Computed values

[SevenNet-l3i5 (machine-learned potential)] monoclinic YScIn2N4 (P2/m): volume per atom = 13.1 Å^3/atom
[PET-OMAD-S (machine-learned potential)] monoclinic Ga3Al3Sb2P4 (Cm): volume per atom = 22.7 Å^3/atom
[PET-OMat-S (machine-learned potential)] Pt3CoGe2Si2 (Pm): volume per atom = 15.1 Å^3/atom
[PBE] B2 cesium hydride: volume per atom = 28.5 Å^3/atom; vs experiment: CsH (Fm-3m): volume 32.40 Å³/atom (diffraction)
[PET-OMAD-S+D3(BJ) (machine-learned potential)] orthorhombic Mg2Zn2SeTe3 (Pmm2): volume per atom = 27.8 Å^3/atom
[Stillinger-Weber (force field)] rhombohedral Cd8Se4TeS3 (R3m): volume per atom = 27.3 Å^3/atom
[PBE] cubic CdPb3Se4 (Pm-3m): volume per atom = 28.6 Å^3/atom
[SevenNet-0 (machine-learned potential)] monoclinic Zr2HfPbSi2O12 (C2): volume per atom = 21.3 Å^3/atom